the monoclinic silver carbonate(001) surface (5.0 Å film) was studied in SevenNet-l3i5+D3(BJ) (machine-learned potential), where its surface energy σ equals 0.54 J m⁻².
As measured, the (110) surface of NiAl (Pm-3m) has a work function of 4.81 eV (CsCl structure (B2), (110) face, photoemission low-energy cutoff). the β-nickel monoaluminide(110) surface (10.1 Å film) was studied in DFT (PBE), where its E<sub>vac</sub> − E<sub>F</sub> equals 4.60 eV.
Within SevenNet-0 (machine-learned potential), the ordered Hf<sub>0.5</sub>Zr<sub>0.5</sub>O<sub>2</sub>(010) surface (space group Pc) (5.0 Å film) is found to have a surface energy σ of 1.29 J m⁻².
the B2 cobalt aluminide(110) surface (space group Pm-3m) (7.9 Å film) was studied in DFT (PBEsol), where its E<sub>vac</sub> − E<sub>F</sub> equals 4.96 eV.
Within DFT (LDA), the neutral Al<sub>Ti</sub> defect in Ti<sub>2</sub>AlC MAX phase (space group P6<sub>3</sub>/mmc) (32-atom cell, from the pure elements) (remark: doubtful: it includes the strain energy of another functional's geometry) is found to have a ΔE<sub>f</sub> of 1.85 eV.
Ni on the Cu site in tetragonal Cu2CeSiGe (space group I4mm, tetragonal) (25% Ni) was studied in DFT (PBEsol), where its D(E) averaged from about 0.4 eV below to about 0.4 eV above E<sub>F</sub> equals 1.207 states/eV per atom.
the Mn<sub>3</sub>Sn(0001) surface (space group P6<sub>3</sub>/mmc) (4.2 Å film) was studied in DFT (r2SCAN), where its net spin moment equals 2.69 μB/atom.
Within DFT (PBEsol), the BaSrBi(100) surface (space group Imm2) (10.3 Å film) is found to have an E<sub>vac</sub> − E<sub>F</sub> of 2.37 eV.
Within DFT (PBEsol), GeSi2N4 (space group Cc) is found to have a cell length a of 6.560 Å, a lattice parameter b of 9.365 Å and a c-axis length of 5.705 Å.
Within DFT (PBE), the ordered Hf<sub>0.5</sub>Zr<sub>0.5</sub>Al<sub>3</sub>(100) surface (space group I4mm) (4.0 Å film) is found to have an E<sub>vac</sub> − E<sub>F</sub> of 4.17 eV.
The neutral W<sub>i</sub> defect in NbWS<sub>3</sub>Se (space group P3m1) (under +2% of biaxial strain in the (0001) plane, 24-atom cell, from the pure elements) was studied in SevenNet-0 (machine-learned potential) (remark: doubtful: it includes the strain energy of another functional's geometry), where its ΔE<sub>f</sub> equals -0.03 eV.
Measurements on NaSbO3 (R-3) find a density of 4.82 g/cm³ (brizziite, specific gravity) and a = 5.301, c = 15.932 Å (diffraction). Within DFT (PBE), ilmenite sodium antimonate (space group R-3) is found to have a ρ<sub>calc</sub> of 4.703 g/cm3, a mean distance to the closest neighbouring atom of 2.081 Å, a cell length a of 5.385 Å, a c-axis length of 16.26 Å and an average bond length from Sb to its 3 closest atoms of 2.015 Å.
Within DFT (PBEsol), the RuNiGe<sub>2</sub>(001) surface (space group P2<sub>1</sub>) (14.2 Å film) is found to have a calculated band-gap energy of 0.00 eV.
Within PBE+D3, Bi4Sb4S6Te5Se (space group Pm) is found to have a calculated band-gap energy of 0.55 eV.
Within LAK, the neutral V<sub>Ta</sub> defect in ordered Ta<sub>0.5</sub>Nb<sub>0.5</sub>Co<sub>2</sub> (space group F-43m) (24-atom cell) (remark: doubtful) is found to have a total spin magnetic moment of the cell of 29.98 μ_B.
Within HSE06@PBE, the lonsdaleite silicon(11-20) surface (9.6 Å film, hydrogen-capped) is found to have a valence band maximum below the vacuum level of 5.12 eV.
The neutral V<sub>As</sub> defect in ordered InAs<sub>0.25</sub>P<sub>0.75</sub> (space group P-43m) (32-atom cell, from the pure elements) was studied in DFT (PBEsol) (remark: doubtful: it includes the strain energy of another functional's geometry), where its ΔE<sub>f</sub> equals 2.88 eV.
In the lab, bulk TaNO (P21/c) shows a band gap of 2.5 eV (approximate value). the β-TaNO(010) surface (space group P2<sub>1</sub>/c) (7.6 Å film) was studied in r2SCAN+D3(BJ)-ATM, where its calculated band-gap energy equals 0.95 eV.
Within MACE-MPA-0 (machine-learned potential), the neutral Li<sub>Ag</sub> defect in Li<sub>4</sub>AgCuBi<sub>2</sub> (space group R3m) (32-atom cell, from the pure elements) is found to have a ΔE<sub>f</sub> of -0.65 eV.
Within SevenNet-l3i5 (machine-learned potential), the IrPdGe(100) surface (space group P4/nmm) (5.7 Å film) is found to have a surface energy σ of 1.27 J m⁻².
A two-dimensional structure of magnesium alanate (space group P-3m1) (3 layers) was studied in DFT (LDA), where its cleaving energy equals 0.45 J m⁻².
Within DFT (PBE), ScInO<sub>3</sub> (space group R-3) is found to have an electron effective mass m* of 0.43 m_0.
The W<sub>Nb</sub> defect in YNbSe<sub>4</sub> (space group P2/m) (1 in 4) was studied in rev-vdW-DF2, where its cell length a equals 5.993 Å, its lattice parameter b equals 3.702 Å, its c-axis length equals 6.700 Å, its avg. dopant–NN distance (6 neighbors) equals 2.574 Å and its change in average atomic volume equals -0.927 %.
Within DFT (r2SCAN), the neutral V<sub>O</sub> defect (next to 2 Nb and 1 Ti) in HfNbTi<sub>2</sub>O<sub>8</sub> (space group Pmmm) (36-atom cell) is found to have a mean outward NN displacement Δr around the defect of -0.144 Å and a greatest distance moved by any host atom of 0.228 Å.
Within CHGNet 0.3.0 (machine-learned potential), the YSn<sub>3</sub>(111) surface (space group Pm-3m) (5.3 Å film) is found to have a surface energy σ of 0.34 J m⁻².
Within HSE03, MgCd<sub>2</sub>Zn<sub>3</sub>O<sub>6</sub> (space group Cm) is found to have a calculated largest energy gap near the Fermi level of 1.825 eV and a calculated energy of the lowest unoccupied state relative to the highest occupied state of 1.825 eV.
Within DFT (r2SCAN), the (010) surface of MoGe2 (space group Pnma) (5.2 Å film) is found to have an E<sub>vac</sub> − E<sub>F</sub> of 4.68 eV.
Within DFT (PBE), a neutral O vacancy (4-fold site) in SrAg4CdO4 (space group C2) (30-atom cell) is found to have a mean outward NN displacement Δr around the defect of -0.204 Å and a greatest distance moved by any host atom of 0.421 Å.
In experiments on CrTe (P63/mmc), the ordered moment is 2.45 μB (NiAs type, for Cr). Within DFT (r2SCAN), NiAs-type chromium monotelluride (space group P6<sub>3</sub>/mmc) is found to have a D(E) averaged from about 0.4 eV below to about 0.4 eV above E<sub>F</sub> of 0.431 states/eV per atom, a spin polarization ratio near the Fermi energy of 63.34 % and a largest atomic spin magnetic moment of 3.862 μ_B.
The neutral C<sub>i</sub> defect in anti-CdI2-type tantalum hemicarbide (under -1.5% of biaxial strain in the (0001) plane, 27-atom cell) was studied in DFT (PBEsol), where its greatest distance moved by any host atom equals 0.149 Å.
Measurements on Fe3C (Pnma) find a saturation moment per atom of 1.2 μB (cementite, 291 K, average per Fe atom at 18 C). Within DFT (PBE), cementite (iron carbide) is found to have a net spin moment of 1.38 μB/atom.
Within PBE0@PBE, CaCd2As2 (space group P-3m1) is found to have a calculated band-gap energy of 1.43 eV.